crystal  space group  case  theory  remark  result  expt.
PtHfSi  F-43m, No. 216  (001) in-plane biaxial strain of +2.4%, no out-of-plane cell relaxation  DFT (LDA)  doubtful  electron effective mass m* 1.13 m_e  -
rock-salt LiCl  Fm-3m  at 2.5 GPa  DFT-PBEsol  -  GH 29.34 GPa; Young's modulus (Voigt–Reuss–Hill average) 72.55 GPa; elastic constant C11 86.87 GPa; elastic constant C12 25.38 GPa; elastic constant C44 28.44 GPa  LiCl (Fm-3m) at ambient pressure: C11 = 49.4 GPa (single crystal, 300 K), C12 = 23.8 GPa, C44 = 24.9 GPa (300 K); LiCl (NaCl structure, Fm-3m) at ambient pressure: Young's modulus = 47.97 GPa (polycrystal, 298 K, Voigt-Reuss-Hill average of single-crystal constants, from single-crystal elastic constants); LiCl (rock salt, Fm-3m) at ambient pressure: shear modulus = 19.26 GPa (295 K, Hill average of measured single-crystal constants, ultrasonic pulse)